{"compound": "GeK₄P₄S₁₂", "space_group": "C2/c", "method": "r2SCAN meta-GGA", "formation enthalpy [eV atom⁻¹]": -0.79}
{"compound": "B₆Na₃O₁₃V", "space_group": "P2₁2₁2₁", "method": "revPBE", "remark": "it relaxed far from the starting structure", "formation enthalpy [eV atom⁻¹]": -2.26}
{"compound": "B2 AlSc", "method": "PBE+D3", "atomic volume [A^3/atom]": 18.5}
{"compound": "B2 ZrCo", "space_group": "Pm-3m", "method": "HSE06 hybrid DFT", "formation enthalpy [eV atom⁻¹]": -0.45, "measured": "formation enthalpy -71.6 kJ/mol (298 K, direct synthesis calorimetry)"}
{"compound": "siderite (CFeO₃)", "method": "HSEsol", "cell length a [Å]": 4.651, "c-axis lattice parameter [Å]": 15.164, "measured": "a = 4.692, c = 15.38 Å (diffraction)"}
{"compound": "WOCl4", "space_group": "I4", "method": "r²SCAN0", "atomic volume [A^3/atom]": 25.6, "measured": "volume 23.94 Å³/atom (diffraction)"}
{"compound": "filled skutterudite LaP₁₂Ru₄", "method": "r²SCANh", "formation enthalpy [eV atom⁻¹]": -0.83}
{"compound": "IrNb₃", "space_group": "Pm3̄n", "method": "PBE+D3", "cell length a [Å]": 5.109, "measured": "a = 5.135 Å (experimental value quoted from ICSD 640833)"}
{"compound": "cubic Laves phase Ir₂Y", "method": "rVV10", "formation enthalpy [eV atom⁻¹]": -0.81, "measured": "formation enthalpy -178.2 kJ/mol (powder, direct synthesis calorimetry at 1473 K)"}
{"compound": "cubic perovskite F₃KMg", "system": "at the r2SCAN geometry", "method": "r²SCAN with independent particles and G0W0's gap, at long wavelengths", "refractive index (RI)": 1.37, "optical anisotropy Δn": 0.000, "measured": "refractive index 1.404 (at 632.8 nm)"}
{"compound": "spinel CdFe₂O₄", "space_group": "Fd3̄m", "method": "HSE06+D3", "cell length a [Å]": 8.664, "measured": "a = 8.73 Å (spinel, 293 K)"}
{"compound": "Ni₂Si", "space_group": "Pnma", "method": "optB88-vdW", "cell length a [Å]": 5.090, "unit cell dimension b [Å]": 3.722, "c-axis lattice parameter [Å]": 7.042, "measured": "a = 5.001, b = 3.727, c = 7.054 Å (powder, Guinier X-ray diffraction, on the paper's own axes)"}
{"compound": "inverse spinel In₂MgS₄", "space_group": "Imma", "method": "revPBE+D3", "bulk modulus B_0 [GPa]": 73}
{"compound": "jeppeite (K₂O₁₃Ti₆)", "method": "GGA-PBE", "formation enthalpy [eV atom⁻¹]": -2.94}
{"compound": "BaSm2CuO5", "space_group": "Pnma", "method": "r²SCANh", "cell length a [Å]": 12.351, "unit cell dimension b [Å]": 5.746, "c-axis lattice parameter [Å]": 7.284, "measured": "a = 12.405, b = 5.744, c = 7.283 Å (diffraction, on the paper's own axes)"}
{"compound": "KTiO(AsO4)", "space_group": "Pna21", "method": "r²SCAN+D3", "remark": "of the electrons alone, at long wavelengths", "refractive index (RI)": 1.88, "optical anisotropy Δn": 0.119, "measured": "size of the birefringence 0.0863 (at 1064 nm)"}
{"compound": "CaC2-type BaC₂", "method": "GGA-PBE", "formation enthalpy [eV atom⁻¹]": 0.07, "measured": "formation enthalpy -17.7 kcal/mol (298 K)"}
{"compound": "pyrite-type OsTe₂", "method": "revPBE", "formation enthalpy [eV atom⁻¹]": -0.02}
{"compound": "Heusler InMnNi₂", "method": "BLYP", "atomic volume [A^3/atom]": 14.6, "measured": "volume 13.96 Å³/atom (diffraction)"}
{"compound": "NaCl-type NU", "method": "HSEsol", "net magnetization [μB per atom]": 0.12}
{"compound": "antifluorite K₂Te", "system": "geometry optimized at the r²SCAN+rVV10 level", "method": "G0W0@HSE06", "calculated direct gap E_g^dir [eV]": 4.25}
{"compound": "L12 Rh₃Ta", "space_group": "Pm3̄m", "method": "DFT-LDA", "cell length a [Å]": 3.820, "measured": "a = 3.86 Å"}
{"compound": "Ba₂GdInTe₅", "space_group": "Cmc2₁", "system": "geometry optimized at the r²SCAN+rVV10 level", "method": "r²SCAN0", "calculated band gap [eV]": 2.24}
{"compound": "defect chalcopyrite Ga₂S₄Zn", "method": "PBE+D3", "formation enthalpy [eV atom⁻¹]": -0.77}